According to MACE-MPA-0 (machine-learned potential), Hg₄Se₂TeS (P3m1) (superlattice, 1/1 stacking) has a V/N of 31.5 A^3/atom.
According to rev-vdW-DF2, TiReS2TeSe (P3m1) (2 + 2 superlattice) has a V/N of 20.7 A^3/atom.
According to PBE+D3(BJ), HfSnS₃Se (P3m1) has a V/N of 22.9 A^3/atom.
When ZnS (10-layer polytype, P63mc) is measured, the volume is 19.76 Å³/atom (diffraction). At the r²SCAN level, rocksalt zinc monosulfide shows a V/N of 16.2 A^3/atom.